DFT results

When B1 lanthanum arsenide is calculated with r2SCAN+rVV10, the rigidity modulus is 45 GPa and the modulus of elasticity is 112 GPa.
When a neutral vacancy on the O sublattice in tetragonal LiAlTiO4 (P4_322, no. 95) (O-rich conditions) is calculated with r²SCAN, the formation enthalpy is 6.3 eV.
When hexagonal La10Si8O3 (P6/mmm, no. 191) is calculated with r²SCAN, the atomic volume is 23 A^3/atom. Measurements on it find a volume of 23.25 Å³/atom (298 K, diffraction).
We ran r²SCAN on Sc2TiRh5B2 (P4/mbm) and found that its rigidity modulus is 107 GPa and its modulus of elasticity is 275 GPa.
We ran r2SCAN+rVV10 on the (131) surface of PrGeBi (Cmcm) and found that its specific surface energy is 0.9 J/m².
We ran r2SCAN+rVV10 on monoclinic Ge3TeSe2 (C2/m, no. 12) and found that its volumetric mass density is 5.46 g/cm^3, its energy above the lowest-energy combination of other phases is 9 meV/atom and its crystal binding energy relative to isolated atoms is 3.52 eV atom⁻¹.
We ran r2SCAN+rVV10 on CaBi2 (C2/m) and found that its theoretical band gap is 0.0 eV. As measured, CaBi2 (Cmcm) has a band gap of 0 eV (a metal, no gap).
When tetragonal Cd3BeS4 (I-42m, no. 121) is calculated with r2SCAN, averaged at 300 K, over all directions, the average hole effective mass is 0.87 m_0.
We ran r²SCAN on rhombohedral Sc8Al7CrF48 (R-3, no. 148) (remark: the magnetic order is undecided) and found that its net magnetization is 0.0 Bohr magnetons per atom.
When monoclinic Ca2VO3 (C2/m, no. 12) is calculated with r2SCAN+U, the incompressibility is 135 GPa.
We ran r²SCAN on α-titanium silicon carbide and found that its net magnetization is 0.0 Bohr magnetons per atom.
When orthorhombic AgInSeS (I2_12_12_1, no. 24) is calculated with r2SCAN+rVV10, the ΔEf is -0.5 eV atom⁻¹.
We ran r²SCAN on the (001) surface plane of tetragonal B2AsP (I-42d, no. 122) and found that its specific surface energy is 2.0 J/m².
When GaAlAsP (R3m) is calculated with HSE, the ΔEf is -0.6 eV atom⁻¹.
When triclinic Na8Tl7Ni8(BF4)F44 (P1, no. 1) is calculated with HSE, the volumetric mass density is 4.88 g/cm^3 and the energy above the lowest-energy combination of other phases is 47 meV/atom.
We ran r²SCAN on tetragonal Ba4SrSn5O15 (P4/mmm, no. 123) and found that its atomic volume is 14 A^3/atom.